Computed values

Compound & Symmetry & measured & Functional & Result \\
\hline
Ca2HfS4 & Pbam & - & DFT-r2SCAN & bulk modulus K 64 GPa \\
CuNbRh & I4mm, no. 107 & - & DFT-r2SCAN & Drude plasma energy ħΩ_p 3.59 eV; rms band velocity at the Fermi level 3.03 ×10⁵ m/s; figure of merit ρ_0λ 12.8 ×10⁻¹⁶ Ω m²; smallest principal plasma frequency 3.24 eV; maximum plasma frequency 3.75 eV; product of resistivity and electron mean free path along the most favourable axis 12.8 ×10⁻¹⁶ Ω m² \\
FGaO4S & P-1, no. 2 & - & DFT-r2SCAN & shear modulus of elasticity 39.5 GPa; Young's modulus (Y) 99.4 GPa; negative ratio of transverse to axial strain 0.26; ρ_calc 3.83 g cm⁻³; modulus of hydrostatic compression 61.7 GPa; elastic anisotropy index Aᵁ 3.3 \\
HfMg14Sn & Amm2, no. 38 & - & DFT-r2SCAN & number of electrons in occupied 5d states per Hf atom 3.8; DOS-weighted average of E − E_F over occupied Hf 5d states -1.46 eV; number of electrons in occupied 5s states per Sn atom 1.7; DOS-weighted average of E − E_F over occupied Sn 5s states -7.82 eV; number of electrons in occupied 5p states per Sn atom 3.9; DOS-weighted average of E − E_F over occupied Sn 5p states -3.12 eV \\
BrFILa & R3m, no. 160 & - & r2SCAN+rVV10 & average atomic basin volume of lanthanum from Bader analysis 19.7 Å3; average atomic basin volume of iodine from Bader analysis 45.7 Å3; average atomic basin volume of bromine from Bader analysis 37.7 Å3; average atomic basin volume of fluorine from Bader analysis 12.3 Å3 \\
CuAuZn2 & I-4m2 & - & DFT-r2SCAN & ħω_p (intraband, unscreened) 7.92 eV; smallest principal Drude plasma energy ħω_p 6.44 eV; localized surface plasmon resonance quality factor −ε_1/ε_2 at 633 nm 0.88; solar absorptance of an opaque sample 24 %; visible light transmission (VLT) through a 10 nm film 24 %; spectral extent of optical hyperbolicity 0.00 eV \\
BrCl5Cu4 & Pmmn, no. 59 & - & r2SCAN shifted to the HSE06 gap & long-wavelength index of refraction 4.43; optical dielectric constant 19.6; refractive index n (λ = 589 nm) 1.13; long-wavelength refractive-index anisotropy 0.479; optical anisotropy Δn (589 nm) 0.402; absorption threshold for vertical transitions at α = 1 μm⁻¹ 0.39 eV \\
Mo2Ti3Zn & Cmmm, no. 65 & - & DFT-r2SCAN & ħω_p (intraband, unscreened) 4.71 eV; smallest principal Drude plasma energy ħω_p 3.97 eV; lowest plasmon energy ħω_pl 15.25 eV; solar absorptance of an opaque sample 38 %; visible light transmission (VLT) through a 10 nm film 16 %; spectral extent of optical hyperbolicity 0.00 eV \\
NpO6ScSr2 & P21/c, no. 14 & - & DFT-r2SCAN & m* of holes at 19° from the normal to (100) 5.1 mₑ; hole mass along the b-axis 6.0 mₑ \\
AgCuO2 & P63/mmc, no. 194 & - & r2SCAN+U & closest Cu–O contact distance 1.99 Å; closest Ag–O contact distance 2.06 Å \\
AlMg4Sc5 & P4/mmm, no. 123 & - & DFT-r2SCAN & spectral extent of optical hyperbolicity 0.00 eV; ⟨ε_2^inter⟩ (800–2500 nm) 27 \\
S2W & P-6m2, no. 187 & S2W (P63/mmc): refractive index 3.75 (at 1550 nm, in the basal plane, spectroscopic ellipsometry); S2W (layered, uniaxial, P63/mmc): refractive index 2.44 (at 1550 nm, along c, spectroscopic ellipsometry) & r2SCAN+rVV10 shifted to the HSE06 gap & ordinary refractive index at 589 nm 4.15; refractive index n in the crystallographic c direction at λ = 589 nm 2.90 \\